First-principles data

Crystal & Symmetry & System & Theory & Remark & Average volume per atom [Å³/atom] & expt. \\
\hline
MgHfRh4Zn2 & I4mm & - & PBEsol & - & 14.3 & - \\
W3Co2Al3 & P-62m & +2.4% biaxial strain in the (11-20) plane & r2SCAN & - & 14.6 & - \\
CoPtNi$_{2}$Si$_{4}$ & No. 6 & - & GFN1-xTB (tight binding) & doubtful: it relaxed to a cell whose proportions differ from the given one's by over 8% & 13.9 & - \\
W$_{3}$ZrS$_{6}$Te$_{2}$ & No. 44 & uniaxially strained by -1% along [001] & r2SCAN+D3(BJ) & - & 20.8 & - \\
Ti2Cr & I4/mmm & -1.5% biaxial strain in the (001) plane & SCAN & - & 14.7 & - \\
Ag9Cu & P4/m & -1.5% biaxial strain in the (100) plane & EAM (force field) & - & 16.5 & - \\
BaBe$_{2}$NiB$_{2}$O$_{6}$F$_{2}$ & No. 147 & - & r2SCAN & - & 9.9 & - \\
Hf$_{2}$VIn & No. 123 & +0.5% biaxial strain parallel to (001) & MACE-MPA-0 (machine-learned potential) & - & 19.9 & - \\
Fe$_{5}$Si & No. 164 & - & WC & - & 10.7 & - \\
aluminium(II) oxide & No. 44 & - & PET-OMAD-S+D3(BJ) (machine-learned potential) & - & 14.4 & - \\
CdZn$_{7}$ & No. 225 & - & r2SCAN & - & 15.4 & - \\
La$_{3}$Pt$_{3}$InGaSn & No. 6 & -3% biaxial strain parallel to (100) & r2SCAN & - & 22.6 & - \\
Zr$_{4}$N$_{3}$ & No. 166 & - & PBEsol & - & 13.5 & - \\
BaCe4Y4 & I4/mmm & - & PBEsol & - & 30.1 & - \\
trichloromethane & No. 173 & under 8 GPa pressure & LDA & - & 14.0 & - \\
Zr$_{3}$Rh & No. 223 & - & LDA & - & 18.7 & - \\
Ag$_{6}$Si & No. 166 & - & GFN1-xTB (tight binding) & - & 18.5 & - \\
FeCu$_{3}$C$_{6}$N$_{6}$ & No. 162 & -0.5% biaxial strain parallel to (11$\bar{2}$0) & PET-OMat-S (machine-learned potential) & - & 17.4 & - \\
Sn$_{2}$ZnCdTe$_{4}$ & No. 156 & - & r2SCAN+rVV10 & - & 34.7 & - \\
hafnium(IV) selenide & No. 62 & - & r2SCAN+D3(BJ) & - & 20.4 & - \\
LiAcFeH6 & P3m1 & -0.5% uniaxial strain along [0001] & HSE06 & - & 9.8 & - \\
BaSrSe2O8 & P-3m1 & - & PBEsol & - & 18.5 & - \\
CoCu$_{6}$Al$_{7}$ & No. 10 & - & PET-OMat-S (machine-learned potential) & - & 12.9 & - \\
Rh$_{2}$Al$_{2}$Sn & No. 164 & - & rev-vdW-DF2 & - & 16.9 & - \\
ZrAu$_{4}$ & No. 87 & +1% biaxial strain parallel to (001) & HSE06 & - & 18.0 & - \\
RuCu$_{3}$Ga$_{5}$ & No. 119 & - & r2SCAN & - & 15.5 & - \\
Pd2Co3Ni2 & R3m & -2% biaxial strain in the (11-20) plane & PBEsol & - & 11.5 & - \\
kesterite Ag$_{2}$ZnSiS$_{4}$ & - & -4.5% biaxial strain parallel to (001) & HSE06 & - & 20.4 & - \\
MnFeCoNi & No. 160 & - & MEAM (force field) & - & 11.5 & - \\
C$_{6}$H$_{8}$N$_{3}$O$_{5}$Re & No. 2 & - & HSE06+D3(BJ) & - & 10.3 & volume = 10.56 Å³/atom (292 K, diffraction) \\
Zr4RuAu & P4/mmm & - & r2SCAN & - & 20.1 & - \\
Sr$_{2}$Rh$_{2}$GeSi & No. 99 & -2% biaxial strain parallel to (001) & LDA & doubtful: it relaxed to a cell whose proportions differ from the given one's by over 8% & 22.3 & - \\